PET-OMat-S (machine-learned potential) run on SnGeSiS6 (Cc), at 3 GPa finished: mean atomic volume = 22.8 A^3/atom
DFT-LDA run on CuHgSBr (Pmma), +2% biaxial strain in the (100) plane finished: mean atomic volume = 22.5 A^3/atom; vs measured: unstrained CuHgSBr (Pmma): volume 23.77 Å³/atom (diffraction)